DFT results

GGA-PBE run on NbFe3Li3O8 [R-3m], +1.5% uniaxial strain along [0001] finished: unit cell dimension a = 6.020 Å, cell length c = 15.13 Å, density = 4.293 g/cm^3, average distance from each atom to its closest neighbor = 2.062 Å, smallest first-neighbour distance of niobium = 1.995 Å, longest Nb bond length in the first coordination shell = 1.995 Å
LDA run on Bi2AlPbLi [Pmmm], +3.6% biaxial strain in the (001) plane finished: unit cell dimension a = 3.556 Å, unit cell dimension b = 4.843 Å, cell length c = 8.957 Å, density = 7.096 g/cm^3, average distance from each atom to its closest neighbor = 2.876 Å, smallest first-neighbour distance of lead = 3.004 Å
GGA-PBE run on InGaO3 [Cm], -1.5% biaxial strain in the (100) plane finished: unit cell dimension a = 12.81 Å, unit cell dimension b = 3.178 Å, cell length c = 6.350 Å, density = 6.186 g/cm^3, average distance from each atom to its closest neighbor = 1.971 Å, smallest first-neighbour distance of gallium = 1.898 Å
GGA-PBE run on SnP3 [R-3m], at 8 GPa finished: unit cell dimension a = 7.305 Å, cell length c = 9.653 Å, density = 4.726 g/cm^3, average distance from each atom to its closest neighbor = 2.329 Å, smallest first-neighbour distance of phosphorus = 2.238 Å, longest P bond length in the first coordination shell = 2.238 Å; vs lab value: SnP3 (R-3m) at ambient pressure: a = 7.367 Å (XRD), density = 4.1 g/cm³ (273 K)
LDA run on SnTiSrBaO6 [Pmmm], +1.2% biaxial strain in the (100) plane finished: unit cell dimension a = 3.965 Å, unit cell dimension b = 5.688 Å, cell length c = 5.712 Å, density = 6.284 g/cm^3, average distance from each atom to its closest neighbor = 2.140 Å, smallest first-neighbour distance of strontium = 2.802 Å
GGA-PBE run on HfRu2IrO8 [Pmmm] finished: unit cell dimension a = 3.170 Å, unit cell dimension b = 6.534 Å, cell length c = 6.553 Å, density = 8.573 g/cm^3, average distance from each atom to its closest neighbor = 1.996 Å
GGA-PBE run on SmSbTe [P4/nmm], +1% biaxial strain in the (110) plane finished: unit cell dimension a = 4.404 Å, cell length c = 9.531 Å, density = 7.181 g/cm^3, average distance from each atom to its closest neighbor = 3.153 Å, smallest first-neighbour distance of samarium = 3.182 Å, longest Sm bond length in the first coordination shell = 3.500 Å
GGA-PBEsol run on GaAsP2Se6 [P21] finished: unit cell dimension a = 6.597 Å, unit cell dimension b = 7.424 Å, cell length c = 9.696 Å, density = 4.760 g/cm^3, average distance from each atom to its closest neighbor = 2.296 Å, conventional-cell β = 91.59 deg
GGA-PBEsol run on ordered Ge0.5Si0.5O2 [C2221] finished: unit cell dimension a = 7.076 Å, unit cell dimension b = 7.080 Å, cell length c = 7.014 Å, density = 3.114 g/cm^3, average distance from each atom to its closest neighbor = 1.649 Å, smallest first-neighbour distance of oxygen = 1.630 Å
GGA-PBE run on Ta2O5 [Pmmn], -1% biaxial strain in the (001) plane finished: unit cell dimension a = 3.832 Å, unit cell dimension b = 12.99 Å, cell length c = 3.922 Å, density = 7.515 g/cm^3, average distance from each atom to its closest neighbor = 1.905 Å, smallest first-neighbour distance of oxygen = 1.865 Å; vs lab value: unstrained Ta2O5 (phase not stated): density = 8.2 g/cm³ (printed as specific gravity)
GGA-PBE run on TiZrBa2O6 [Pmm2], at 3 GPa finished: unit cell dimension a = 4.113 Å, unit cell dimension b = 8.129 Å, cell length c = 4.175 Å, density = 6.064 g/cm^3, average distance from each atom to its closest neighbor = 2.142 Å, smallest first-neighbour distance of oxygen = 1.820 Å
GGA-PBEsol run on HgBaO2 [R-3m] (remark: doubtful) finished: unit cell dimension a = 4.096 Å, cell length c = 19.21 Å, average distance from each atom to its closest neighbor = 2.136 Å; vs lab value: a = 4.099, c = 19.355 Å (powder, diffraction)
rev-vdW-DF2 run on Sn5O6 [P21/c] finished: unit cell dimension a = 13.73 Å, unit cell dimension b = 4.914 Å, cell length c = 5.846 Å, density = 5.809 g/cm^3, average distance from each atom to its closest neighbor = 2.093 Å, conventional-cell β = 91.90 deg
GGA-PBE run on GeBiSbTe4 [I-4m2], at 0.5 GPa finished: unit cell dimension a = 6.161 Å, cell length c = 12.09 Å, density = 6.612 g/cm^3, average distance from each atom to its closest neighbor = 3.035 Å, smallest first-neighbour distance of antimony = 3.070 Å, longest Sb bond length in the first coordination shell = 3.083 Å
GGA-PBEsol run on Sr3HfTi2O9 [P4/mmm], at 7.5 GPa finished: unit cell dimension a = 3.930 Å, cell length c = 11.70 Å, density = 6.261 g/cm^3, average distance from each atom to its closest neighbor = 2.094 Å, smallest first-neighbour distance of oxygen = 1.894 Å, longest O bond length in the first coordination shell = 2.047 Å
GGA-PBEsol run on Hf2SrBaO6 [P4/mmm], -1.5% biaxial strain in the (001) plane finished: unit cell dimension a = 4.059 Å, cell length c = 8.299 Å, density = 8.233 g/cm^3, average distance from each atom to its closest neighbor = 2.206 Å, smallest first-neighbour distance of barium = 2.870 Å, longest Ba bond length in the first coordination shell = 2.939 Å